Calculations on RbSb (P212121, No. 19) with HSE06 yield a lattice constant a of 7.249 Å, a lattice constant b of 7.477 Å and a lattice constant c of 12.939 Å. When it is measured, a = 7.197, b = 7.315, c = 12.815 Å (diffraction, on the paper's own axes).
Calculations on RbPb2Cl5 (P21/c) with PBE yield a lattice constant a of 9.094 Å, a lattice constant b of 8.351 Å, a lattice constant c of 12.810 Å and a cell angle β of 90.57 degrees.
Calculations on delafossite palladium cobaltate (R-3m, No. 166) with PBE yield a lattice constant a of 2.862 Å and a lattice constant c of 17.837 Å. Experiment gives it a = 2.83, c = 17.743 Å (delafossite).
Calculations on osmium tetroxide (OsO4) (C2/c, No. 15) with r2SCAN+D3 yield a lattice constant a of 9.250 Å, a lattice constant b of 4.384 Å, a lattice constant c of 8.419 Å and a cell angle β of 116.58 degrees.